Simulation summary

crystal; space group; theory; average electronic part of the relative permittivity; n_avg (long-wavelength limit, mean over directions); signed birefringence (nε − nω); expt.
rock-salt strontia; Fm-3m; GGA-PBEsol; 3.886; 1.971; 0.000; electronic permittivity 3.46, refractive index 1.87 (average index)